Computed values

At the HSEsol level, rhombohedral neodymium oxyfluoride (space group #166) shows a largest atomic spin magnetic moment of 2.887 Bohr magnetons.
At the DFT-LDA level, the MgV₄S₈ (001) surface (space group #216) (9.7 Å thin film) shows a largest atomic spin magnetic moment of 1.610 Bohr magnetons.
According to DFT (PBEsol), stannite-type CuMn2InSe4 (space group I-42m) has a largest atomic spin magnetic moment of 4.000 Bohr magnetons.
According to r2SCAN meta-GGA, BaMnPtO6 (space group P312) has a largest atomic spin magnetic moment of 2.391 Bohr magnetons.
According to r2SCAN meta-GGA, CuNiO₂ (space group #12) (remark: doubtful) has a largest atomic spin magnetic moment of 1.555 Bohr magnetons.
According to SCAN+rVV10, the Sr_Nb[0] defect in strontium iron niobate (space group #14) (calculated in a cell of 40 atoms) (remark: not the ground state; doubtful) has a largest atomic spin magnetic moment of 4.123 Bohr magnetons.
At the DFT-LDA level, CaV₂O₅ (space group #59) shows a largest atomic spin magnetic moment of 0.856 Bohr magnetons.
According to HSE06+D3(BJ), a sheet of UO2Br (space group Cmcm) (2 layers) has a largest atomic spin magnetic moment of 0.867 Bohr magnetons.
At the r2SCAN meta-GGA level, the (110) surface of Zr3Fe (space group P4/mmm) (4.5 Å film) (remark: doubtful) shows a largest atomic spin magnetic moment of 1.766 Bohr magnetons.
According to r2SCAN meta-GGA, HCrO₂ (space group #9) has a largest atomic spin magnetic moment of 2.527 Bohr magnetons.
In the lab, V5S8 (C2/m) shows an ordered moment of 1.5 μB (for V, neutron diffraction). At the vdW-DF2 level, V5S8 (space group C2/m) (remark: doubtful: the moment doesn't fit the electron count, so bands are partly filled on this k-mesh) shows a largest atomic spin magnetic moment of 1.595 Bohr magnetons.
According to DFT (PBEsol), Ni₆V₆O₂₀Cl (space group #5) has a largest atomic spin magnetic moment of 1.465 Bohr magnetons.